Computed values

Sb6O13 (Cm) by GGA-PBE → enthalpy of formation -1.3 eV atom⁻¹ [measured: Sb6O13 (Fd-3m): formation enthalpy = -2806.8 kJ/mol (298 K)]
HgCa2TeO6 (P21/c) by r²SCAN → enthalpy of formation -2.0 eV atom⁻¹
Cr7Fe5Li10O26 (P1) by r²SCAN+U → enthalpy of formation -2.1 eV atom⁻¹
Cr3CsSe3S2 (P21/m) by GGA-PBE → enthalpy of formation -0.8 eV atom⁻¹
WSr2O4F2 (P-1) by r²SCAN → enthalpy of formation -3.3 eV atom⁻¹
BeLi2F4 (I-42d) by r²SCAN → enthalpy of formation -3.3 eV atom⁻¹ [measured: BeLi2F4 (R-3): formation enthalpy = -2274 kJ/mol (298 K)]
YLiRb2F6 (Fm-3m) by r²SCAN → enthalpy of formation -3.6 eV atom⁻¹
Be2SeS (I-42d) by HSE → enthalpy of formation -1.1 eV atom⁻¹
NaB3CN2 (Cmcm) by r²SCAN → enthalpy of formation -0.9 eV atom⁻¹
MnAgF5 (C2/c) by r²SCAN → enthalpy of formation -2.3 eV atom⁻¹
La2Pt2Al (P4/mbm) by r²SCAN → enthalpy of formation -1.1 eV atom⁻¹
Ta3NbS2 (P4mm) by r²SCAN+rVV10 → enthalpy of formation -0.7 eV atom⁻¹
AlCr3O6 (P2) by r²SCAN+U → enthalpy of formation -2.6 eV atom⁻¹
wurtz-kesterite SnZnCu2S4 by r²SCAN+rVV10 → enthalpy of formation -0.6 eV atom⁻¹ [measured: SnZnCu2S4 (I-4): formation enthalpy = -467.6 kJ/mol]
tetragonal SnSrO3 (I4/mcm) by r²SCAN → enthalpy of formation -2.5 eV atom⁻¹
Pd2CuTe2 (Cmcm), NM calculation by r²SCAN → enthalpy of formation -0.2 eV atom⁻¹
GaMgBa (Pnma) by GGA-PBE → enthalpy of formation -0.3 eV atom⁻¹
Ni2CaSi (P63/mmc) by r²SCAN → enthalpy of formation -0.5 eV atom⁻¹
PtMn (Imma) by r²SCAN → enthalpy of formation -0.7 eV atom⁻¹
CrNbO4 (Cmmm) by r²SCAN+U → enthalpy of formation -2.7 eV atom⁻¹
GaRbO2 (Cmce) by r²SCAN → enthalpy of formation -2.0 eV atom⁻¹
NaIO3 (Pnma) by r²SCAN+rVV10 → enthalpy of formation -1.0 eV atom⁻¹ [measured: formation enthalpy = -481.8 kJ/mol (298.15 K, National Bureau of Standards evaluation of thermochemical measurements)]
GdBa2SbO6 double perovskite by GGA-PBE → enthalpy of formation -2.6 eV atom⁻¹
Pb2P2Se6 (P21/c) by r²SCAN → enthalpy of formation -0.4 eV atom⁻¹
U2ThSe3S3 (P-62m) by r²SCAN → enthalpy of formation -1.9 eV atom⁻¹
AlCuIr2Tb2 (C2/m) by r²SCAN → enthalpy of formation -0.8 eV atom⁻¹
CsCu2VS4 (Ama2) by GGA-PBE → enthalpy of formation -0.9 eV atom⁻¹
V2KCs3O6F2 (P-3m1) by r²SCAN+rVV10 → enthalpy of formation -2.7 eV atom⁻¹
Cu2Na2TeO6 (C2/m) by GGA-PBE → enthalpy of formation -1.1 eV atom⁻¹
NiPbSi2O6 (C2/c) by r²SCAN+U → enthalpy of formation -2.4 eV atom⁻¹
MgSO4 (I-42m) by HSE → enthalpy of formation -1.9 eV atom⁻¹ [measured: MgSO4 (phase not stated): formation enthalpy = -1278 kJ/mol, or -2.208 eV/atom (298 K)]
MnNiLiO4 (Imma) by r²SCAN+U → enthalpy of formation -1.5 eV atom⁻¹